Simulation summary

## yavapaiite-type BaGeP2O8
AM05 results
mean atomic volume: 13.2 Å³ per atom
observed: volume = 12.95 Å³/atom (293 K, diffraction)